DFT results

Task: estimate the DFT-r2SCAN result for ZrGe2O6 [P-31m].
Answer: average volume per atom 10.5 A^3/atom

Task: estimate the PET-OMat-S (machine-learned potential) result for TaN [P-62m, #189].
Answer: average volume per atom 11.6 A^3/atom
Experiment gives it a volume of 11.34 Å³/atom (diffraction).

Q: What does DFT-PBEsol give for CdLuAsS [R3m, #160]?
A: The average volume per atom is 27.8 A^3/atom.

Q: What does DFT-r2SCAN give for Sc2ZrZn [P4/mmm, #123]?
A: The average volume per atom is 21.2 A^3/atom.

Q: What does AM05 give for Ba5Ga [P4/mmm, #123]?
A: The average volume per atom is 50.5 A^3/atom.

Q: What does TM give for Fr2AgSbBr2Cl4 [I4/mmm]?
A: The average volume per atom is 31.6 A^3/atom.

Task: estimate the DFT-PBEsol result for CuIn2AsTe2 [I-4m2].
Answer: average volume per atom 29.1 A^3/atom

Q: What does DFT-PBEsol give for LaAgZn2 [R3m, #160]?
A: The average volume per atom is 21.1 A^3/atom.

Q: What does DFT-PBEsol give for In2GeS [R-3m, #166]?
A: The average volume per atom is 22.1 A^3/atom.

Q: What does PBEsol+D3(BJ) give for Na3Ca3AsSb2 [P-62m, #189]?
A: The average volume per atom is 25.4 A^3/atom.

Task: estimate the PET-OMAD-S (machine-learned potential) result for Y4C2SSe [P-6m2, #187].
Answer: average volume per atom 19.1 A^3/atom

Q: What does DFT-HSE06 give for Ti5HfN6 [P-3m1, #164]?
A: The average volume per atom is 9.7 A^3/atom.